[vdW-DF-C09] TaVMo2O11 in R3m, sheet, 1 layer (remark: doubtful): electron affinity = 7.09 eV
[DFT-PBEsol] V3B2 in P4/mbm, Ni substituting for V (12-fold site), 16.7% Ni: density of states within about 0.4 eV of the Fermi level = 0.605 states/eV per atom
[r2SCAN+D3(BJ)] PbSeTeZn in No. 156: volume = 31.4 Å³/atom
[DFT-PBEsol] Au₂Cu₃InSn₆ in No. 164, (101̄0) surface plane, 7.4 Å thick film: work function = 4.34 eV
[DFT-PBEsol] Mg₃Pd, film with its surfaces parallel to the (112̄0) planes, ~12 Å thick (remark: doubtful): density of states within about 0.2 eV of the Fermi level = 0.528 states/eV per atom
[DFT-r2SCAN] YSc4InN6 in P3m1, neutral In-on-Sc antisite (site 1 of 4), 36-atom cell: mean outward shift of the defect site's first shell of neighbours = 0.054 Å, largest shift of a host atom = 0.073 Å
[DFT-PBEsol] Cu₃Ni in No. 12, neutral interstitial helium atom (Heᵢ), 32-site supercell, μ_Cu at the Cu-rich limit (remark: doubtful: it relaxed to a cell whose proportions differ from the given one's by over 8%): formation energy = 4.25 eV
[SevenNet-l3i5 (machine-learned potential)] CoGeIrTi in No. 119, (100) surface plane, 7.7 Å thick film: surface energy = 1.57 J/m2
[DFT-r2SCAN] GaIn₂Zr₃ in No. 123: density of states within about 0.4 eV of the Fermi level = 0.619 states/eV per atom, shear modulus (Hill average) = 54.77 GPa, Young's modulus (Hill average) = 139.8 GPa, elastic constant C11 = 171.8 GPa, elastic constant C12 = 66.30 GPa, elastic constant C13 = 74.74 GPa
[DFT-r2SCAN] AsIn₇Sb₆ in No. 160, neutral indium-site vacancy (V_{In}) (site 7 of 7), 42 atoms per supercell, pure elements as reference: formation energy = 3.01 eV
[DFT-r2SCAN] CsKSb₃ in No. 69, potassium-site strontium (Sr_{K}), 1 out of 6: substitution energy = -0.80 eV
[DFT-HSE06] AsCaLi in No. 129, (001) surface plane, 13.7 Å thick film: ionization potential = 2.88 eV
[DFT-PBEsol] HfZr5P6 in C2/m, Ta substituting for Zr (site 3 of 3), 1 in 15: density of states within about 0.4 eV of the Fermi level = 0.501 states/eV per atom
[r2SCAN+D3(BJ)-ATM] AlSCl in P21/m, neutral Cl vacancy, 48-atom cell: net spin moment of the cell = 1 μB, largest spin moment on one atom = 0.294 μB
[DFT-PBEsol] hexagonal yttrium disilicide, silicon-site lithium (Li_{Si}), Li doping level: 2.78%: density of states within about 0.4 eV of the Fermi level = 0.517 states/eV per atom
[DFT-HSE06] Ag₂AlBa in No. 194, (101̄0) surface plane, 7.9 Å thick film: work function = 3.14 eV
[GLLB-SC] zinc-blende cadmium(II) selenide: hole mass (harmonic mean over directions) = 0.236 m_e [expt.: CdSe (P63mc): hole mass = 0.6 m_e (density-of-states)]
[vdW-DF2] Ti4Pt4GeSi3 in R3m, neutral Ti vacancy (site 4 of 4), 36-atom cell, from the pure elements (remark: doubtful: it includes the strain energy of another functional's geometry): formation energy = 2.89 eV
[HISS] MnGeN₂ (manganese germanium nitride) in No. 33: calculated widest gap near the Fermi level = 3.765 eV, calculated gap between filled and empty levels = 3.765 eV, largest spin moment on one atom = 4.226 μB [expt.: band gap = 2.5 eV (powder, diffuse reflectance), ordered moment = 3.5 μB (for Mn, 298 K)]
[HSE12] AgCuInSc in No. 216, (110) surface plane, 11.5 Å thick film: calculated band gap = 0.00 eV
[DFT-r2SCAN] CoFe₃NiPt₅ in No. 6: density of states within about 0.4 eV of the Fermi level = 0.602 states/eV per atom, spin polarisation near the Fermi level = -51.91 %, largest spin moment on one atom = 3.349 μB, energy of mixing from Fe3Pt5Ni2 and Fe3Pt5Co2 in the P2/m structure = -0.653 meV/atom
[EAM (force field)] MoSi2-type AlAu₂ in No. 139, (100) surface plane, 10.0 Å thick film: surface energy = 1.09 J/m2
[WC] BaAu3Ge in C2/m, Al substituting for Ge, 1 in 6 (remark: doubtful: it includes the strain energy of another functional's geometry): substitution energy = -0.43 eV
[DFT-PBEsol] AsGe₂Pd₆ in No. 189: bulk modulus = 170 GPa